First-principles data

Ba3WO6 (R-3), +1.6% biaxial strain in the (0001) plane by PBEsol => cell volume per atom 18.3 Å³ per atom
WTiO4 (Cmmm) by PBE => cell volume per atom 11.0 Å³ per atom
Na4FeO3 (Cc) by PBEsol => cell volume per atom 14.8 Å³ per atom [observed: volume 14.99 Å³/atom (diffraction)]
ordered Ge0.75Sn0.25O2 (C2/m) by PBEsol => cell volume per atom 10.1 Å³ per atom
ScIn2Al3N6 (P3m1) by PBEsol => cell volume per atom 12.7 Å³ per atom
TiPtCuAl3 (Amm2), at 3 GPa by PBEsol => cell volume per atom 14.1 Å³ per atom
orthorhombic As by LDA => cell volume per atom 21.4 Å³ per atom [observed: volume 22.43 Å³/atom (diffraction)]
CdGeO2 (Pnma) by rev-vdW-DF2 => cell volume per atom 15.1 Å³ per atom
MoVTe2Se2 (P3m1) by rev-vdW-DF2 => cell volume per atom 22.6 Å³ per atom
ordered In0.5Ga1.5O3 (R3) by PBEsol => cell volume per atom 10.4 Å³ per atom
ordered Sr0.5Ca0.5Zr0.5Ti0.5O3 (P4/n) by PBE => cell volume per atom 12.8 Å³ per atom
AuBiH4 (Cmmm), pressurized to 1 GPa by rev-vdW-DF2 => cell volume per atom 12.8 Å³ per atom
ordered Si0.125Ge0.875 (P-43m) by GFN1-xTB (tight binding) => cell volume per atom 24.0 Å³ per atom
InN (F-43m), +3% biaxial strain in the (111) plane by PET-MAD-S 1.6 (machine-learned potential) => cell volume per atom 16.2 Å³ per atom [observed: unstrained InN (P63mc): volume 15.39 Å³/atom (diffraction)]
SiC (Pm) by PBE => cell volume per atom 10.6 Å³ per atom [observed: SiC (R3m): volume 10.33 Å³/atom (diffraction)]
BaEuSi4 (P-3m1) by PBE+D4+U => cell volume per atom 23.0 Å³ per atom
Fe2OS (P-6m2), pressurized to 10 GPa by MACE-MPA-0 (machine-learned potential) => cell volume per atom 12.9 Å³ per atom
fluorite-type Al2Cu by PET-OMAD-S (machine-learned potential) => cell volume per atom 15.7 Å³ per atom [observed: Al2Cu (I4/mcm): volume 14.96 Å³/atom (diffraction)]
B5P2As2Sb (Imm2) by SCAN => cell volume per atom 13.6 Å³ per atom
ordered MoSe1.5Te0.5 (P-3m1), P-3m1-type order, 24% pairs of dissimilar atoms by PBE+D3(BJ) => cell volume per atom 20.7 Å³ per atom
Cu2PbSnTe4 (I-4) by PBEsol => cell volume per atom 31.9 Å³ per atom
Hg3Zn3STe5 (P3m1) by Stillinger-Weber (force field) => cell volume per atom 29.1 Å³ per atom
ordered Cd0.25Zn0.75S (P3m1) by LDA => cell volume per atom 20.3 Å³ per atom
VRe3P4 (Pmm2) by PET-OMat-S (machine-learned potential) => cell volume per atom 14.0 Å³ per atom